DFT results

crystal & space group & theory & remark & highest zone-center phonon frequency [cm-1] & experimental value \\
\hline
wurtzite aluminium nitride & P6$_{3}$mc, #186 & r2SCAN, harmonic & without LO-TO splitting & 740 & AlN (F-43m): highest zone-centre phonon = 646 cm⁻¹ (film, infrared spectroscopic ellipsometry) \\
inverse spinel magnesium ferrite & Imma, #74 & optB86b-vdW & without LO-TO splitting & 620 & - \\
orthorhombic SrBi$_{2}$Nb$_{2}$O$_{9}$ (strontium bismuth niobium oxide) & Cmc2$_{1}$, #36 & RPBE & without LO-TO splitting & 827 & - \\
tetragonal sodium tetrathioantimonate & - & PBE+D3 & without LO-TO splitting & 381 & - \\
skutterudite CoAs3 & Im-3 & PBE0 & without LO-TO splitting & 342 & - \\
H-phase Ti$_{2}$AlC & - & vdW-DF2 & without LO-TO splitting & 588 & - \\
GdFeO3 (gadolinium orthoferrite) & Pnma & RPBE & without LO-TO splitting & 531 & highest zone-centre phonon = 640.5 cm⁻¹ (powder, 80 K, Raman) \\
Ta$_{4}$AlC$_{3}$ MAX phase & - & AM05 & without LO-TO splitting & 696 & highest zone-centre phonon = 685 cm⁻¹ (α, highest Raman-active mode, E1g, Raman spectroscopy) \\
rock-salt sodium bromide & Fm$\bar{3}$m, #225 & r2SCANh & without LO-TO splitting & 138 & NaBr (Fm-3m): highest zone-centre phonon = 135 cm⁻¹ (film, far-infrared transmission) \\
cadmium silicon diphosphide chalcopyrite & - & PBE0 & without LO-TO splitting & 492 & - \\
Na2IrO3 & C2/m & PBEsol & without LO-TO splitting & 543 & - \\
rock-salt calcium monoselenide & - & revPBE+D3 & without LO-TO splitting & 192 & highest zone-centre phonon = 168 cm⁻¹ (single crystal, infrared reflection) \\